compound	space group	system	functional	result	experimental value
ZrSiO4	P63mc	+3% biaxial strain in the (0001) plane	DFT (PBEsol)	lattice constant a 6.004 Å; lattice constant c 9.131 Å; density 2.135 g/cm³; mean distance to the nearest neighbour 1.684 Å; strain normal to the (0001) plane -3.809 %	unstrained ZrSiO4 (phase not stated): density = 4.7 g/cm³
Sc2YLaO6	P-3m1	biaxially strained by +0.75% in the (0001) plane	DFT (LDA)	lattice constant a 3.639 Å; lattice constant c 11.94 Å; density 5.015 g/cm³; mean distance to the nearest neighbour 2.079 Å; shortest distance from O to its first shell of neighbours 1.978 Å; longest distance from O to its first shell of neighbours 2.101 Å	-
Bi2Se3	Pnma	biaxially strained by -2.4% in the (010) plane	PBE+D3(BJ)	lattice constant a 11.38 Å; lattice constant b 4.199 Å; lattice constant c 11.16 Å; density 8.162 g/cm³; mean distance to the nearest neighbour 2.819 Å; shortest distance from Se to its first shell of neighbours 2.765 Å	Bi2Se3 (Pnma): a = 11.83, b = 4.09, c = 11.62 Å (diffraction, on the paper's own axes); unstrained Bi2Se3 (tetradymite, R-3m): density = 7.51 g/cm³
ScFe2Al2O7	C2/c	-	PBE+U	lattice constant a 12.86 Å; lattice constant b 9.011 Å; lattice constant c 5.537 Å; β of the conventional cell 104.2 °	-
ZrCo6Tl6	Immm	-	DFT (PBE)	lattice constant a 5.388 Å; lattice constant b 9.192 Å; lattice constant c 9.266 Å	-
MgZn4O5	I-4m2	at 5 GPa	DFT (r2SCAN)	lattice constant a 3.200 Å; lattice constant c 22.42 Å; density 5.293 g/cm³; mean distance to the nearest neighbour 1.951 Å; shortest distance from Zn to its first shell of neighbours 1.956 Å; longest distance from Zn to its first shell of neighbours 1.959 Å	-
MoWSTe3	P3m1	-	rev-vdW-DF2	lattice constant a 3.441 Å; lattice constant c 13.62 Å; density 8.262 g/cm³; mean distance to the nearest neighbour 2.636 Å; shortest distance from Mo to its first shell of neighbours 2.459 Å; longest distance from Mo to its first shell of neighbours 2.734 Å	-
CoPt3Ge4	Pm	+0.75% biaxial strain in the (001) plane	DFT (PBE)	lattice constant a 5.651 Å; lattice constant b 3.709 Å; lattice constant c 6.112 Å; density 12.12 g/cm³; mean distance to the nearest neighbour 2.458 Å; shortest distance from Ge to its first shell of neighbours 2.422 Å	-
VNiAs2	Pmn2_1	-0.8% [100] uniaxial strain	DFT (PBEsol)	lattice constant a 3.340 Å; lattice constant b 5.552 Å; lattice constant c 6.162 Å; density 7.541 g/cm³; mean distance to the nearest neighbour 2.393 Å; shortest distance from Ni to its first shell of neighbours 2.397 Å	-
Zr2HfGeO8	Cm	-	DFT (PBE)	lattice constant a 11.21 Å; lattice constant b 3.962 Å; lattice constant c 7.835 Å; density 5.724 g/cm³; mean distance to the nearest neighbour 1.994 Å; β of the conventional cell 110.6 °	-
CrMoO6	Amm2	biaxially strained by +1.5% in the (001) plane	DFT (r2SCAN)	lattice constant a 6.948 Å; lattice constant b 5.875 Å; lattice constant c 5.618 Å; density 3.533 g/cm³; mean distance to the nearest neighbour 1.690 Å; shortest distance from Cr to its first shell of neighbours 1.593 Å	-
β-MoGe2	I4/mmm	biaxially strained by +0.5% in the (001) plane	DFT (PBE)	lattice constant a 3.351 Å; lattice constant c 8.266 Å; density 8.633 g/cm³; mean distance to the nearest neighbour 2.691 Å; shortest distance from Mo to its first shell of neighbours 2.721 Å; longest distance from Mo to its first shell of neighbours 2.795 Å	unstrained MoGe2 (β, I4/mmm): a = 3.313, c = 8.195 Å (X-ray diffraction); unstrained MoGe2 (β, MoSi2 type, I4/mmm): density = 8.91 g/cm³ (X-ray)
Ag5Ba	P6/mmm	biaxially strained by -1.6% in the (0001) plane	DFT (PBEsol)	lattice constant a 5.641 Å; lattice constant c 4.640 Å; density 8.789 g/cm³; mean distance to the nearest neighbour 2.898 Å; shortest distance from Ba to its first shell of neighbours 3.257 Å; longest distance from Ba to its first shell of neighbours 3.652 Å	unstrained Ag5Ba (hP6, P6/mmm): a = 5.72 Å
MnAuAl4	I422	+0.75% uniaxial strain along [001]	DFT (PBE)	lattice constant a 6.161 Å; lattice constant c 5.204 Å; density 6.051 g/cm³; mean distance to the nearest neighbour 2.630 Å; shortest distance from Mn to its first shell of neighbours 2.602 Å; longest distance from Mn to its first shell of neighbours 2.644 Å	-
AlGaAsSb	R3m	-	DFT (PBE)	lattice constant a 4.245 Å; lattice constant c 20.76 Å; density 4.511 g/cm³; mean distance to the nearest neighbour 2.545 Å	-
WSeTe	P-3m1	-	r2SCAN+D3(BJ)	lattice constant a 3.415 Å; lattice constant c 13.62 Å; density 9.426 g/cm³; mean distance to the nearest neighbour 2.601 Å; shortest distance from Te to its first shell of neighbours 2.709 Å; longest distance from Te to its first shell of neighbours 2.709 Å	-